First-principles data

Na3NbO8 (I-42m) (+2% biaxial strain in the (001) plane) was studied in PET-OMAD-S (machine-learned potential), where its mean atomic volume equals 12.6 Å^3/atom.

Within LDA, NiAs-type PtSn is found to have a mean atomic volume of 19.5 Å^3/atom. When it is measured, the volume is 19.81 Å³/atom (diffraction).

MnCoNi (P3m1) (+1.5% biaxial strain in the (0001) plane) was studied in MEAM (force field), where its mean atomic volume equals 11.6 Å^3/atom.

tetragonal ordered SrZr<sub>0.5</sub>Ti<sub>0.5</sub>O<sub>3</sub> (P4mm, No. 99) was studied in PBE, where its mean atomic volume equals 13.5 Å^3/atom.

Within PBE, rhombohedral Li<sub>2</sub>Br<sub>3</sub> (lithium bromide) (R-3c, No. 167) (under 2 GPa pressure) is found to have a mean atomic volume of 22.3 Å^3/atom.

trigonal ordered Ga<sub>0.75</sub>Al<sub>0.25</sub>P<sub>0.75</sub>Sb<sub>0.25</sub> (P3m1, No. 156) was studied in LDA, where its mean atomic volume equals 22.0 Å^3/atom.

hexagonal ordered W<sub>0.5</sub>Mo<sub>0.5</sub>Se<sub>2</sub> (P-6m2, No. 187) (+1% isotropic strain within the (0001) plane) was studied in PBE+D3(BJ), where its mean atomic volume equals 20.1 Å^3/atom.

Within GFN1-xTB (tight binding), trigonal Si<sub>7</sub>C (P3m1, No. 156) (ε_[11-20] = -0.8%, uniaxial) (remark: doubtful: this method may have relaxed the cell to another structure than the given one) is found to have a mean atomic volume of 19.3 Å^3/atom.

rhombohedral ordered AlP<sub>0.5</sub>As<sub>0.5</sub> (R3m, No. 160) (+1.5% isotropic strain within the (11-20) plane) was studied in GFN1-xTB (tight binding), where its mean atomic volume equals 21.9 Å^3/atom.

anti-K2NiF4-type Ca<sub>4</sub>Sb<sub>2</sub>O was studied in PBE, where its mean atomic volume equals 25.9 Å^3/atom. Experiment gives it a volume of 25.53 Å³/atom (diffraction).

Within PBE, monoclinic Pb<sub>3</sub>Sn<sub>2</sub>S<sub>4</sub>Se (Cm, No. 8) is found to have a mean atomic volume of 26.9 Å^3/atom.

Within rev-vdW-DF2, trigonal ordered WSe<sub>0.5</sub>Te<sub>1.5</sub> (P3m1, No. 156) (ε_[1-100] = -3%, uniaxial) is found to have a mean atomic volume of 23.7 Å^3/atom.